First-principles data

crystal  space group  system  functional  remark  result  experimental value
antiperovskite SnCa3O  -  +2.4% shear strain between [001] and [110]  r²SCAN+D3(BJ)  -  energy relative to the unstrained structure 2.280 meV atom⁻¹; shear stress 1.376 GPa  -
SnPbSe2  R-3m, no. 166  -  GGA-PBE  -  average volume per atom 28.8 Å3/atom  -
ordered W0.5Mo0.5S2  Pm, no. 6  -  optB88-vdW  -  electronic DOS in a window of about ±0.4 eV centered on the Fermi energy 0.318 states/eV per atom  -
CdCl2-type NiCl2  -  -  vdW-DF-C09  -  lowest ω_opt(Γ) (< 0 if imaginary) 182.0 cm^-1  -
NiCo3Si4  R3, no. 146  at 4 GPa  GFN1-xTB (tight binding)  -  average volume per atom 11.4 Å3/atom  -
TiSiO4  Cmmm, no. 65  -  GGA-PBEsol  -  lowest ω_opt(Γ) (< 0 if imaginary) 81.19 cm^-1  -
CoIr2Ru2  R3m, no. 160  -  GGA-PBEsol  -  average volume per atom 13.1 Å3/atom  -
L10 PdCo  -  -  WC  -  magnetization M 1.11 μ_B/atom  PdCo (phase not stated): saturation moment per atom 1.16 μB
ordered Rb0.5Li0.5GeCl3  P4/mmm, no. 123  at 3 GPa  PW91  -  average volume per atom 26.3 Å3/atom  -
tetragonal TiBaO3  -  -3.6% biaxial strain in the (001) plane, other dimensions held  GGA-PBE  -  lowest ω_opt(Γ) (< 0 if imaginary) 178.3 cm^-1; one-third of the trace of the high-frequency dielectric tensor 5.856; zero-frequency electronic refractive index (directional average) 2.420; ne − no -0.212  unstrained TiBaO3 (P4mm): refractive index 2.365 (at 546 nm), size of the birefringence 0.097 (single crystal, at 450 nm); unstrained TiBaO3 (tetragonal perovskite, P4mm): electronic permittivity 5.3 (single crystal, ellipsometry)
BiGaFe3Cr3  Pm, no. 6  -  GGA-PBEsol  -  shortest Fe nearest-neighbour distance 2.342 Å; longest Fe–neighbour distance in the first coordination sphere 3.027 Å  -
Pb3Pd2  P-3m1, no. 164  -  LAK  doubtful: it includes the strain energy of another functional's geometry  heat of formation -0.02 eV atom⁻¹  -
ordered W0.5Mo0.5S1.25Se0.75  Pm, no. 6  -  HSE06@PBE  -  calculated bandgap 1.24 eV  -
w-BN  P63mc, no. 186  +1% biaxial strain in the (10-10) plane  mBJ  -  calculated minimum direct energy gap 9.585 eV  BN (hexagonal (layered), P63/mmc): smallest direct gap 6.42 eV (film, 300 K, photocurrent excitation spectroscopy)
fcc Li  -  +3% biaxial strain in the (111) plane, other dimensions held  PET-MAD-S 1.6 (machine-learned potential)  -  energy relative to the unstrained structure 3.952 meV atom⁻¹; mean in-plane normal stress in the tension-positive convention 0.959 GPa  -
VSSe  -  isolated sheet, +1% biaxial strain in its plane  BLYP  doubtful  VBM depth below vacuum 5.61 eV  -
ScSb2S4I  P4/mmm, no. 123  -  PET-MAD-S 1.6 (machine-learned potential)  -  average volume per atom 31.5 Å3/atom  -
NbSi2  Cmcm, no. 63  -  r²SCAN  -  electronic DOS in a window of about ±0.2 eV centered on the Fermi energy 0.379 states/eV per atom  -
TiSiC2  P-4m2, no. 115  -  MACE-MPA-0 (machine-learned potential)  -  C44 61.02 GPa; VRH Poisson's ratio 0.373; polycrystalline longitudinal sound velocity 7.797 km s⁻¹; polycrystalline transverse sound velocity 3.507 km s⁻¹; Debye temperature from elastic constants 520.9 K  -
nickeline (NiAs)  P63/mmc  at 5 GPa  GGA-PBEsol  -  volume strain εV -2.962 %  -
hexagonal close-packed Ti  -  -  PBEsol+SOC  -  electronic DOS in a window of about ±0.2 eV centered on the Fermi energy 1.047 states/eV per atom  -
AlGa2ScO6  R3, no. 146  -  GGA-PBEsol  -  average volume per atom 9.8 Å3/atom  -
WNb  Cmmm, no. 65  -  WC  -  electronic DOS in a window of about ±0.2 eV centered on the Fermi energy 0.612 states/eV per atom; Fermi-surface average of vF 7.645 10⁵ m/s; Voigt–Reuss–Hill shear modulus 86.76 GPa; Young's modulus (Voigt–Reuss–Hill average) 233.9 GPa  -
Hg2AsCl  P3m1  -  SevenNet-0 (machine-learned potential)  -  heat of formation -0.14 eV atom⁻¹  -